Calculated properties

Ca4SiP4 in P-43n by HSE06 hybrid DFT → calculated band gap 1.93 eV
LiYTe2 in I41/amd by an optimally tuned hybrid with spin-orbit coupling → calculated band gap 1.63 eV
1T-PtS2 by HSE06 hybrid DFT → calculated band gap 1.35 eV [measured: band gap = 0.7 eV (powder, quoted from Hulliger)]
CaZnF4 in I41/a by GGA-PBEsol → calculated band gap 5.24 eV
Y3ThP4 in Pm-3m by r2SCAN meta-GGA → calculated band gap 0.00 eV
Ca3O(OH)4 in R-3m by HSE06 hybrid DFT → calculated band gap 5.67 eV
CsCl-type PdCu by GGA-PBE → calculated band gap 0.00 eV [measured: band gap = 0 eV (metallic, no gap)]
RhO2H in R-3m by r2SCAN+rVV10 → calculated band gap 1.47 eV
KZnP in P63/mmc by r2SCAN+rVV10 → calculated band gap 1.36 eV
Na2Si2O5 in P21/c by DD-r2SCANH → calculated band gap 9.12 eV
GeO in Pca21 by r2SCAN+D4 → calculated band gap 2.18 eV
LiLaO2 in P21/c by HSE06 hybrid DFT → calculated band gap 5.19 eV
SrLaNi4 in F-43m by r2SCAN+rVV10 → calculated band gap 0.00 eV
Sr2OI2 in Ibam by r2SCAN meta-GGA → calculated band gap 3.81 eV
Sc2SnC in P63/mmc by r2SCAN meta-GGA → calculated band gap 0.00 eV
LiYO2 in Pnma by r2SCAN meta-GGA → calculated band gap 5.31 eV